{"formula": "LuScAl2O6", "sg": "I-42m", "xc": "MACE-MPA-0 (machine-learned potential)", "volume [Å^3/atom]": 9.7}
{"formula": "HfSi3C2Ge2", "sg": "P3m1", "xc": "PBE", "volume [Å^3/atom]": 15.3}
{"formula": "TiAg", "sg": "P4/nmm", "measured": "TiAg (P4/mmm): volume = 17.17 Å³/atom (diffraction)", "xc": "PET-OMat-S (machine-learned potential)", "volume [Å^3/atom]": 17.2}
{"formula": "TiTaAlC", "sg": "P-6m2", "case": "under 8 GPa pressure", "xc": "PBEsol", "volume [Å^3/atom]": 13.2}
{"formula": "FeCoB2", "sg": "Pmn2_1", "case": "(001) plane strained biaxially by +2%", "xc": "PET-OMat-S (machine-learned potential)", "volume [Å^3/atom]": 8.1}
{"formula": "ScInAl2N4", "sg": "Pm", "xc": "PBEsol", "volume [Å^3/atom]": 12.4}
{"formula": "Pb2TiNbO6", "sg": "P4/mmm", "xc": "SevenNet-0 (machine-learned potential)", "volume [Å^3/atom]": 13.3}
{"formula": "2H-WS2", "sg": "P63/mmc", "measured": "volume = 17.68 Å³/atom (diffraction)", "xc": "LDA", "volume [Å^3/atom]": 17.0}
{"formula": "GeSi7C8", "sg": "P3m1", "xc": "PBE", "volume [Å^3/atom]": 10.7}
{"formula": "NaCaAsO4", "sg": "Pnma", "measured": "volume = 14.32 Å³/atom (173 K, diffraction)", "xc": "SevenNet-0 (machine-learned potential)", "volume [Å^3/atom]": 14.9}
{"formula": "In3AlSb3As", "sg": "Pmmm", "xc": "PBE", "volume [Å^3/atom]": 26.5}
{"formula": "ScAlIn2N4", "sg": "P2/m", "case": "-2% biaxial strain in the (001) plane", "xc": "PET-OMAD-S (machine-learned potential)", "volume [Å^3/atom]": 10.9}
{"formula": "SnOS", "sg": "P4/nmm", "xc": "PBEsol", "volume [Å^3/atom]": 15.6}
{"formula": "Ga5ScN6", "sg": "R3", "xc": "MACE-MPA-0+D3(BJ) (machine-learned potential)", "volume [Å^3/atom]": 11.7}
{"formula": "FePdCo2", "sg": "I4/mmm", "xc": "CHGNet 0.3.0 (machine-learned potential)", "volume [Å^3/atom]": 12.3}
{"formula": "NaCl-type TlBr", "measured": "TlBr (Pm-3m): volume = 31.52 Å³/atom (diffraction)", "xc": "PET-MAD-S 1.6 (machine-learned potential)", "volume [Å^3/atom]": 37.2}